crystal; space group; system; method; remark; result; measured
BaIrZn3; Imma, No. 74; -; r2SCAN; -; "density 7.76 g/cm³; energy above competing phases -88 meV/atom; cohesive energy 3.12 eV/atom; states at Fermi level 0.37 per eV per atom"; -
PtGe32Si31(1 1 0); P-43m, No. 215; -; r2SCAN; -; surface energy 1.34 J/m2; -
Zr3Fe4Si4; Immm, No. 71; -; r2SCAN; -; energy of the cheapest swap of two unlike atoms 1.87 eV; -
ThRu3B2; P6/mmm; (20-21) surface; r2SCAN; -; surface energy 2.09 J/m2; -
InNbO3; Fd-3m; -; HSE06; -; volume 14.7 Å³/atom; -
alpha-AgGaO2; R-3m; -; r2SCAN; -; bulk modulus 160 GPa; bulk modulus = 172 GPa (delafossite, powder, high-pressure X-ray diffraction)
V4Al5; Fmmm, No. 69; -; r2SCAN; -; "largest atomic moment 1.49 μB; magnetisation 0.00 T; size of the spin polarisation at Fermi level 0.00 %; lead of parallel spins over the best other order -56 meV per magnetic atom"; -
hexagonal YGaO3; P6_3cm, No. 185; -; r²SCAN+rVV10; -; net moment 0.00 μB/atom; -
Cs4OsO4; C2/m, No. 12; -; r2SCAN; -; volume 24.9 Å³/atom; -
SrCaMgP2(0 0 1); Cmc2_1, No. 36; -; r2SCAN; may be polar; surface energy 0.82 J/m2; -
AuZnGa(1 1 1); F-43m, No. 216; -; r2SCAN; on the Ga side of (111), next to Au and Ga; "barrier to splitting gaseous H2 in r2SCAN 0.94 eV; energy of H2's fragments side by side in r2SCAN 0.36 eV; transition-state energy for splitting H2 in r2SCAN 0.94 eV"; -
MnGaGe; Immm, No. 71; -; r2SCAN; -; "density 6.67 g/cm³; energy above competing phases 211 meV/atom; cohesive energy 3.26 eV/atom; states at Fermi level 0.36 per eV per atom"; -
ZrMn6Ge6(0001); P6/mmm, No. 191; -; RPBE; -; "adsorption energy of CO by RPBE -1.08 eV; adsorption energy of COOH by RPBE -0.06 eV; adsorption energy of CO less that of COOH by RPBE -1.02 eV"; -
Tb5Ni2Bi; I4/mcm, No. 140; -; r2SCAN; 4f moments left out; net moment 0.00 μB/atom; -
ordered CuGaSe0.5S1.5(1 0 1); C2, No. 5; -; r2SCAN; -; surface energy 0.56 J/m2; -
Bi16GaSn15O56; P-1; -; r2SCAN; -; volume 13.8 Å³/atom; -
BaMn2Si2; I4/mmm, No. 139; -; r2SCAN; -; "largest atomic moment 3.83 μB; magnetisation 0.00 T; size of the spin polarisation at Fermi level 0.00 %; lead of parallel spins over the best other order -155 meV per magnetic atom"; -
Nb5C2(3 1 -1); C2/c, No. 15; -; r2SCAN; -; work function 3.18 eV; -
Ca2Bi10O17; P1, No. 1; -; G₀W₀@r²SCAN (with r²SCAN's spin-orbit coupling added); -; "calculated least direct gap by G0W0 with spin-orbit coupling 3.59 eV; calculated excess of the least direct gap over the band gap by G0W0 with spin-orbit coupling 0.07 eV"; -
Hf6InN(21-31); R-3, No. 148; -; r2SCAN; -; work function 4.31 eV; -
Ti2W; C2/m, No. 12; -; r2SCAN; -; energy of formation 0.04 eV/atom; -
Bi4O7; P-1; (-112) surface; r²SCAN+rVV10; -; "semilocal ionisation energy 6.22 eV; semilocal electron affinity 4.53 eV"; -
Ca7Mg4AuO12; Cm, No. 8; -; PBE0; -; energy of formation -2.58 eV/atom; -
CaMg6Ga2(1 1 2); P4/mmm, No. 123; -; RPBE; -; adsorption energy of H by RPBE -0.17 eV; -